| compound | symmetry | system | functional | remark | result | measured |
|---|---|---|---|---|---|---|
| face-centered cubic Pt | - | 5 GPa | r2SCAN meta-GGA | - | electronic density of states near the Fermi level (within about 0.2 eV) 1.711 states/eV per atom; mean Fermi speed 4.378 10⁵ m/s | - |
| PbS | P6_3/mmc, no. 194 | - | vdW-DF-cx | - | volume 31.7 A^3/atom | PbS (Fm-3m): volume = 25.98 Å³/atom (200 K, diffraction) |
| rutile HfO2 | - | - | r²SCAN+rVV10 | - | hole conductivity effective mass (directional harmonic mean) 1.912 m_0 | - |
| CuAu-ordered GaAlAs2 | P-4m2 | -1.2% biaxial strain in the (110) plane | DFT (PBEsol) | without LO-TO splitting | highest Γ-point phonon frequency 371 cm-1 | - |